orthorhombic Ti3HfC4 (space group Cmmm, no. 65), -3% biaxial strain in the (001) plane, other dimensions held by r2SCAN → electronic DOS in a window of about ±0.2 eV centered on the Fermi energy 0.127 states/eV per atom, ⟨σ∥⟩ (tension positive) -21.96 GPa
monoclinic PNO2F6 (space group C2/m, no. 12), at 0.5 GPa by HSE06+D3 → largest O–ligand distance in the first coordination shell 1.122 Å, volume change -2.553 %
cubic Be3HgS4 (space group P-43m, no. 215) by SCAN → conduction-band effective mass 0.22 m0
cubic SiSe (space group F-43m, no. 216) by vdW-DF → electronic DOS in a window of about ±0.2 eV centered on the Fermi energy 0.264 states/eV per atom, average band velocity magnitude at EF 3.881 10⁵ m/s, relative energy E_rel (reference: Cmc21 structure) 615.2 meV per atom
tetragonal ZrO2 (space group P42/nmc, no. 137) by WC → calculated minimum vertical band gap 4.114 eV [expt.: ZrO2 (tetragonal, P42/nmc): smallest direct gap = 5.87 eV (film, nanostructure, 5 nm layers in Al2O3 nanolaminate, Al2O3 absorption subtracted, optical transmission and reflection)]
monoclinic MoSSe (space group Pm, no. 6) by r2SCAN+rVV10 → average nearest-neighbor distance at the 6-coordinate Mo site 2.502 Å
tetragonal MgGeAs2 (space group I-42d, no. 122), at 1 GPa by HSE06 → calculated energy gap 1.64 eV
tetragonal SiO2 (space group I41/amd, no. 141), started as I41/amd by r2SCAN+D3(BJ)-ATM (remark: without LO-TO splitting) → highest phonon wavenumber at q = 0 (without LO–TO splitting) 1264 cm^-1 [expt.: SiO2 (P42/mnm): highest zone-centre phonon = 966.2 cm⁻¹ (Raman)]
hexagonal WMoN2 (space group P-6m2, no. 187) by PET-OMat-S (machine-learned potential) → volume 10.3 Å^3/atom
orthorhombic YIn3AlN5 (space group Imm2, no. 44) by PBEsol → bulk modulus B 140 GPa
CoCu4In7 (space group Cmm2) by MACE-MPA-0 (machine-learned potential) → formation energy 0.09 eV per atom
trigonal ZrAl5C4 (space group P3m1, no. 156) by HSE06 → calculated energy gap 0.00 eV